Calculated properties

Task: estimate the PET-MAD-S 1.6 (machine-learned potential) result for CaMo2O5 [P21/m] (-1.5% biaxial strain in the (100) plane) (remark: without LO-TO splitting).
Answer: highest Γ-point phonon frequency 810 cm-1

Task: estimate the r2SCAN+D3(BJ) result for AlLiO8S2 [C2/m].
Answer: average electron effective mass 0.58 m_0

Q: What does MACE-MPA-0 (machine-learned potential) give for P2SeVY4 [P2/m]?
A: The atomic volume is 24.2 Å3/atom.

Task: estimate the r2SCAN+SOC result for PtCu2Al4 [Cmmm].
Answer: atomic volume 14.5 Å3/atom

Task: estimate the HSE result for ZnV2O6 [Amm2] (+2% biaxial strain in the (001) plane).
Answer: calculated direct gap Eg,dir 3.437 eV
As measured, unstrained ZnV2O6 (C2/m) has a smallest direct gap of 2.6 eV (powder, diffuse reflectance).

Task: estimate the SevenNet-0+D3(BJ) (machine-learned potential) result for ordered GaP0.25As0.25Sb0.5 [Pmm2] ([010] axis strained uniaxially by +1.5%).
Answer: atomic volume 24.8 Å3/atom

Q: What does GGA-PBEsol give for In3Ga3As2Sb4 [P3m1] (remark: without LO-TO splitting)?
A: The highest Γ-point phonon frequency is 241 cm-1.

Task: estimate the LDA result for InSn [P4/mmm] ([100] axis strained uniaxially by +2%) (remark: doubtful: the k-mesh, or the interpolation on it, may be too coarse; without LO-TO splitting).
Answer: highest Γ-point phonon frequency 93 cm-1

Task: estimate the PBEsol0 result for ordered Sc0.4In0.4Al0.2N [R3m].
Answer: lowest zone-center optical phonon frequency (negative if imaginary) 89.19 cm-1

Task: estimate the HSE result for Mn2O6Zr [P-31m] (remark: not the ground state).
Answer: reciprocal of the direction-averaged inverse hole effective mass 1.665 m_0 and highest spin magnetic moment among all atomic sites 2.709 Bohr magnetons

Task: estimate the r²SCAN result for MgZr3 [P6_3/mmc] (remark: doubtful: the average over energy may be far from the value at the Fermi level itself, and can even change the other way).
Answer: density of states N(E) averaged over approximately EF ± 0.2 eV 1.248 states/eV per atom

Q: What does PET-OMAD-S (machine-learned potential) give for Al2C2Ca [P-3m1] (remark: without LO-TO splitting)?
A: The highest Γ-point phonon frequency is 577 cm-1.